When C12H4N2Se2 (P-1) is calculated with r2SCAN+D3(BJ), the atomic volume is 13 Å^3/atom.

We ran Stillinger-Weber (force field) on CdSe (P42/mnm) (+3% biaxial strain in the (100) plane) and found that its atomic volume is 31 Å^3/atom. Experimentally, unstrained CdSe (P63mc) has a volume of 28.05 Å³/atom (diffraction).

We ran PET-OMat-S (machine-learned potential) on Y2FeMoCSi2 (Cm) and found that its formation energy from the elements is -0.6 eV atom⁻¹.

We ran HSE06 on In6Al3GaP10 (Pm) (-4.5% biaxial strain in the (100) plane) and found that its calculated bandgap energy is 1.5 eV.

We ran r²SCAN on Mo3RuIrPt (Amm2) (-1.2% uniaxial strain along [001]) and found that its mean density of states in a window of roughly ±0.4 eV centred on E_F is 0.756 states/eV per atom and its stress along the uniaxial loading direction (positive for tension) is -4.268 GPa.

We ran r²SCAN on Cd6Zn2Se5Te3 (P3m1) and found that its m_h* (harmonic average over directions) is 0.312 m_e.

When Hf4InSn (Cmmm) is calculated with HSE12s, the mean density of states in a window of roughly ±0.2 eV centred on E_F is 0.393 states/eV per atom.

We ran r2SCAN+D3(BJ) on V2Nb2S5Se3 (Pm) (spins alternating (001) planes) (remark: doubtful: it includes the strain energy of another functional's geometry) and found that its energy difference E − E_FM (reference initialized as FM) is 10.20 meV per V atom.

When CuPt (Pmma) is calculated with HSE06, the atomic volume is 14 Å^3/atom.

When Sr5N2Se2 (C2/m) (at 4 GPa) is calculated with N12-SX, the calculated smallest direct gap is 1.898 eV.

When Sr2AuIn (Amm2) is calculated with r2SCAN+SOC, the mean density of states in a window of roughly ±0.2 eV centred on E_F is 0.748 states/eV per atom and the mean carrier speed at the Fermi energy is 3.995 10⁵ m/s.

When In2Al4As3Sb3 (P3m1) is calculated with vdW-DF2, the elastic modulus C44 is 22.53 GPa, the Poisson's ratio (Voigt–Reuss–Hill average) is 0.247, the empirically estimated Vickers hardness is 3.732 GPa, the polycrystalline longitudinal elastic wave velocity v_l is 4.213 km s⁻¹, the transverse acoustic velocity v_T in polycrystalline form is 2.441 km s⁻¹ and the elastic Debye temperature θ_D is 256.9 K.

We ran HSE06 on K2Mg2SbBi (P21/m) and found that its mass per unit volume is 3.853 g/cc and its average distance from each atom to its closest neighbor is 3.172 Å.

We ran PET-MAD-S 1.6 (machine-learned potential) on Mg3Hg2Te5 (I-4m2) and found that its elastic modulus C44 is 17.71 GPa, its Poisson's ratio (Voigt–Reuss–Hill average) is 0.359, its polycrystalline longitudinal elastic wave velocity v_l is 3.101 km s⁻¹, its transverse acoustic velocity v_T in polycrystalline form is 1.453 km s⁻¹ and its elastic Debye temperature θ_D is 149.7 K.

When Cu2ZnPbTe4 (Aem2) is calculated with HSE06, the mean density of states in a window of roughly ±0.4 eV centred on E_F is 0.291 states/eV per atom.

We ran HSE06 on Fe3Ir2Pt4Ni3 (P2/m) (on the lattice of Fe3Co2Pt4Ni3) and found that its magnetic moment per atom is 1.4 μB per atom.